Calculated properties

HfCl2 (space group Fm-3m)
functional: DFT (r2SCAN)
density of states within about 0.2 eV of the Fermi level: 1.319 states/eV per atom
mean Fermi velocity: 1.946 10⁵ m/s
Drude plasma energy (mean over directions): 2.963 eV
resistivity times mean free path, ρλ (mean over directions): 12.16 10⁻¹⁶ Ω m²

fluorite-type PtSn2
functional: DFT (PBEsol)
density of states within about 0.2 eV of the Fermi level: 0.338 states/eV per atom
mean Fermi velocity: 9.043 10⁵ m/s
shear modulus (Hill average): 27.15 GPa
Young's modulus (Hill average): 75.15 GPa
elastic constant C11: 151.8 GPa
elastic constant C12: 85.64 GPa

AlCuRhTi (space group P4mm, tetragonal)
functional: DFT (LDA)
density of states within about 0.2 eV of the Fermi level: 0.762 states/eV per atom
mean Fermi velocity: 3.189 10⁵ m/s

CaCuP (space group P6_3/mmc, hexagonal)
functional: DFT (PBEsol)
remark: doubtful
density of states within about 0.2 eV of the Fermi level: 0.108 states/eV per atom

PtRu2W (space group Fm-3m, cubic)
functional: DFT (PBEsol)
density of states within about 0.2 eV of the Fermi level: 1.030 states/eV per atom
mean Fermi velocity: 3.858 10⁵ m/s

AgCu2Ni (space group P4/mmm, tetragonal)
functional: DFT (LDA)
density of states within about 0.2 eV of the Fermi level: 0.491 states/eV per atom

CsCl-type TlY
functional: DFT (PBEsol)
density of states within about 0.2 eV of the Fermi level: 0.690 states/eV per atom
mean Fermi velocity: 3.636 10⁵ m/s
shear modulus (Hill average): 20.50 GPa
Young's modulus (Hill average): 55.55 GPa
elastic constant C11: 74.44 GPa
elastic constant C12: 58.50 GPa

AgCuAl2 (space group Fm-3m)
functional: DFT (PBE)
density of states within about 0.2 eV of the Fermi level: 0.392 states/eV per atom
mean Fermi velocity: 8.843 10⁵ m/s

In (space group I4/mmm), +3% shear strain between [001] and [100]
functional: PW91
density of states within about 0.2 eV of the Fermi level: 0.462 states/eV per atom
mean Fermi velocity: 14.22 10⁵ m/s
energy relative to the unstrained cell: 0.429 meV/atom
shear stress: 0.195 GPa

N4NbTi3 (space group P4/mmm, tetragonal)
functional: DFT (PBEsol)
density of states within about 0.2 eV of the Fermi level: 0.406 states/eV per atom
shear modulus (Hill average): 185.2 GPa
Young's modulus (Hill average): 463.1 GPa
elastic constant C11: 536.9 GPa
elastic constant C12: 265.9 GPa
elastic constant C13: 123.0 GPa

HfTiC (space group R3m)
functional: DFT (r2SCAN)
density of states within about 0.2 eV of the Fermi level: 0.613 states/eV per atom
mean Fermi velocity: 3.260 10⁵ m/s

AlB2-type TiB2 (space group P6/mmm)
functional: DFT (PBEsol)
density of states within about 0.2 eV of the Fermi level: 0.122 states/eV per atom
shear modulus (Hill average): 271.1 GPa
Young's modulus (Hill average): 606.7 GPa
elastic constant C11: 678.7 GPa
elastic constant C12: 70.16 GPa
elastic constant C13: 109.0 GPa
expt.: shear modulus 249 GPa (ceramic), Young's modulus 510 GPa (fibre), C11 671 GPa (hexagonal), C12 48.98 GPa (single crystal, 300 K), C13 95.25 GPa (single crystal, 300 K)